Calculated properties

PBE predicts that wurtzite ZnS [P6_3mc] ((0001)-plane biaxial strain: -1.6%) has a calculated band gap of 2.10 eV. In the lab, unstrained ZnS (2H, P63mc) shows a band gap of 3.91 eV (2 K, gap at Gamma).

r²SCAN predicts that Sr2HfRuO6 [C2/m] has a calculated band gap of 0.00 eV.

PBE gives CsSrAl7Ge [P4mm] a calculated band gap of 0.00 eV.

r2SCAN+rVV10 gives wurtzite AlP [P63mc] a calculated band gap of 2.26 eV. In the lab, AlP (zinc blende, F-43m) shows a band gap of 2.43 eV (298 K).

LDA gives ScTiCu2 [P4/mmm] (-3.6% biaxial strain parallel to (001), zero out-of-plane strain) a calculated band gap of 0.00 eV.

rev-vdW-DF2 predicts that AlB2N3 [P6_3/mmc] has a calculated band gap of 0.00 eV.

LDA gives Hg2SeS [P-4m2] (-3.6% biaxial strain parallel to (100), zero out-of-plane strain) a calculated band gap of 0.00 eV.

PBEsol gives GaAl2AsSb2 [P3m1] (+2% biaxial strain in the (11-20) plane) a calculated band gap of 0.00 eV.

PBE predicts that InGa4P3As2 [R3m] has a calculated band gap of 0.93 eV.

WC predicts that a nanosheet of VTe2 has a calculated band gap of 0.00 eV.

r2SCAN+rVV10 predicts that WNbS3Se [P3m1] has a calculated band gap of 0.00 eV.

PBE predicts that a nanosheet of GeSe has a calculated band gap of 0.57 eV.

HSE06@PBE predicts that HfZrSnS6 [P3m1] has a calculated band gap of 1.73 eV.

revTPSS predicts that MgSn5O6 [Pm] (under 2.5 GPa) has a calculated band gap of 0.63 eV.

AM05 predicts that H4CoO2BrCl [Cm] (spins alternating (110) planes) (remark: doubtful: the gap is so narrow that the bands may be crossed or inverted) has a calculated band gap of 0.06 eV.

MS2 predicts that Sn2GeTe3 [P-3m1] ((0001)-plane biaxial strain: -1%) has a calculated band gap of 0.00 eV.

r²SCAN predicts that InGa2As3 [P3m1] has a calculated band gap of 0.28 eV.

PBE+rVV10L gives Hf5Si3 [P6_3/mcm] (at the lattice parameters of Ti5Si3) a calculated band gap of 0.00 eV.

rev-vdW-DF2 predicts that BePb4SSe4 [I4mm] has a calculated band gap of 0.45 eV.

HSE06 gives a nanosheet of MnBiSbTe4 (biaxial in-plane strain ε = +3.6%) a calculated band gap of 0.82 eV.

MS2 gives GaAl2 [P-3m1] a calculated band gap of 0.00 eV.

PW91 predicts that a nanosheet of ScTeCl has a calculated band gap of 2.03 eV.

r2SCAN+rVV10 predicts that MgZnO2 [R-3m] ([0001] axis strained uniaxially by +1.5%) has a calculated band gap of 2.96 eV. In the lab, Mg0.5Zn0.5O (alloy) shows a band gap of 4.5 eV (film, metastable solid solution).

MS2 predicts that Ag2HgI4 [I-4] has a calculated band gap of 1.51 eV. Measurements on Ag2HgI4 (I-4) find a band gap of 2.45 eV (nanostructure, diffuse reflectance).